DFT results

Task: estimate the HSE06 result for tetragonal BaGaAlSe4 (P4/nbm) ((001)-plane biaxial strain: -1.5%).
Answer: cell parameter a 7.998 angstrom, length of lattice vector c 6.274 angstrom, density 4.551 g cm⁻³, average nearest-neighbour interatomic distance 2.542 angstrom, minimum first-shell coordination distance d_min of Al 2.399 angstrom and maximum distance from Al to its first-shell neighbors 2.399 angstrom

Q: What does HSE06 give for NbS (P-6m2) (+2% biaxial strain in the (10-10) plane)?
A: The volume is 15.6 A^3/atom.
In experiments on unstrained NbS (P-6m2), the volume is 15.55 Å³/atom (diffraction).